Computed values

PtFe, (110)-oriented film, roughly 8 Å in thickness, outermost Fe sites occupied by Ni
functional: DFT (PBEsol)
average nearest-neighbour interatomic distance: 2.534 Å
thickness t measured between outermost atomic centres: 5.585 Å
nearest-neighbor distance between a substituted site and the rest of the film: 2.514 Å

orthorhombic SiC (Imm2), neutral Cu in an interstitial position (Cu(i)), 30-atom supercell, Si-rich conditions
functional: PET-OMat-S (machine-learned potential)
formation enthalpy: 2.48 eV

monoclinic GaInO3 (Cm), Si substitutional on In (Si(In)) (6-fold site), 1 of 6 replaced
functional: PET-OMat-S (machine-learned potential)
substitution energy E_sub: -1.94 eV

monoclinic Cu2AgNi (010) surface (P21/m), 4.0-Å-thick slab
functional: DFT (PBE)
remark: doubtful: it includes the strain energy of another functional's geometry
γ_surf: 1.68 J/m^2

trigonal VSe2 (P-3m1), two-dimensional crystal, 1 layer thick
functional: r2SCAN+rVV10
electron work function: 5.17 eV
measured: VSe2 (P-3m1): work function = 5 eV (film, 1 layer, 300 K, synchrotron photoemission)

B2 AlSc (110) surface, 7.1-Å-thick slab
functional: SevenNet-l3i5 (machine-learned potential)
γ_surf: 1.11 J/m^2

orthorhombic Zr2HfN3 (010) surface (Immm), 4.5-Å-thick slab
functional: r2SCAN meta-GGA
electron work function: 2.55 eV

alpha-CsCl (Pm-3m), neutral Cs vacancy, 32-atom cell, Cl-rich
functional: r2SCAN+rVV10
formation enthalpy: 0.95 eV

orthorhombic Ru2Si (001) surface (Pnma), 11.1-Å-thick slab
functional: DFT (PBEsol)
DOS near E_F (about ±0.2 eV): 0.837 states/eV per atom

trigonal Al6CuPt2 (10-10) surface (P-3m1), 3.6-Å-thick slab
functional: DFT (PBEsol)
remark: doubtful: it includes the strain energy of another functional's geometry
γ_surf: 1.67 J/m^2

monoclinic Bi4Se3S3 (P2/m)
functional: GW (G0W0@PBE)
calculated band gap: 0.59 eV

rhombohedral ScTe2Sb3Se (11-20) surface (R3m), 6.2-Å-thick slab
functional: DFT (PBE)
DOS near E_F (about ±0.2 eV): 0.420 states/eV per atom

hexagonal PtNi (11-20) surface (P-6m2), 8.2-Å-thick slab
functional: vdW-DF-cx
remark: doubtful: it includes the strain energy of another functional's geometry
γ_surf: 2.58 J/m^2

hexagonal MoSeTe (P63mc)
functional: rev-vdW-DF2
minimum optical phonon frequency ω_min at the Γ point (imaginary modes negative): 26.56 1/cm

NaLiSiH6 (F-43m), (110) surface, 10.0 Å film
functional: HSE06@PBE
EA: 2.61 eV

orthorhombic ReFeTh2B8 (Amm2)
functional: DFT (PBEsol)
average volume per atom: 10.6 Å³ per atom